Computed values

compound; symmetry; case; measured; method; remark; result
FeSeS; P21/c; neutral vacant iron site, 24-atom host supercell; -; DD-RSH-CAM; -; "calculated largest gap near EF 1.659 eV; calculated HOMO-LUMO energy gap ΔEHL 0.000 eV"
Cs7Fe4F15; P21/c; gallium substitutional on iron (site 1 of 2), substitution level 1/8; -; PBE0; doubtful; calculated largest gap near EF 1.962 eV
LiLa2FeO6; R-3; titanium substitutional on iron, substitution level 1/4; -; r2SCAN; "not the ground state; doubtful: the moment doesn't fit the electron count, so bands are partly filled on this k-mesh"; "calculated largest gap near EF 1.283 eV; calculated HOMO-LUMO energy gap ΔEHL 0.000 eV"
ScAuO3; Cmmm; -; -; r2SCAN; -; "calculated largest gap near EF 1.003 eV; calculated HOMO-LUMO energy gap ΔEHL 1.003 eV"
Ca4GeSe5; I4; tin substitutional on germanium, substitution level 1/4; -; B3LYP; -; "calculated largest gap near EF 3.243 eV; calculated HOMO-LUMO energy gap ΔEHL 3.243 eV"
Sr3AsClBr2; P4/mmm; sulfur substitutional on bromine, substitution level 1/8; -; HSE06; -; "calculated largest gap near EF 2.400 eV; calculated HOMO-LUMO energy gap ΔEHL 0.000 eV"
1T-TiS2; P-3m1; Si substituting for S, 1 in 18; TiS2 (P-3m1): band gap = 0.3 eV (give or take 0.1, an indirect gap, at an unstated temperature, by angle-resolved photoemission, on a nearly stoichiometric sample); HSE06; -; "calculated largest gap near EF 0.421 eV; calculated HOMO-LUMO energy gap ΔEHL 0.000 eV"
Rb2AgVSe4; Fddd; tin substitutional on vanadium, substitution level 1/4; -; HSE06; -; "calculated largest gap near EF 1.995 eV; calculated HOMO-LUMO energy gap ΔEHL 0.000 eV"
Ga7P2As5; Cm; neutral vacant arsenic site (site 5 of 5), 28-atom host supercell; -; r2SCAN+rVV10; -; "calculated largest gap near EF 0.412 eV; calculated HOMO-LUMO energy gap ΔEHL 0.000 eV"
Rb2ScAgF6; R-3; cadmium substitutional on scandium, substitution level 1/4; -; HSE06; -; "calculated largest gap near EF 4.041 eV; calculated HOMO-LUMO energy gap ΔEHL 0.000 eV; total spin moment ms of the cell 1 μ_B; maximum local spin moment 0.219 μ_B"
hexagonal perovskite Ba5Ta4O15; -; silicon substitutional on oxygen (site 3 of 3), substitution level 1/15; undoped Ba5Ta4O15 (P-3m1): band gap = 4.5 eV (powder, diffuse reflectance); r2SCAN; doubtful: the moment doesn't fit the electron count, so bands are partly filled on this k-mesh; "calculated largest gap near EF 0.738 eV; calculated HOMO-LUMO energy gap ΔEHL 0.000 eV"
chalcopyrite CuGaTe2; -; lithium substitutional on copper, substitution level 1/8; undoped CuGaTe2 (chalcopyrite, I-42d): band gap = 1.2 eV (300 K); PBEsol; -; "calculated largest gap near EF 0.453 eV; calculated HOMO-LUMO energy gap ΔEHL 0.453 eV"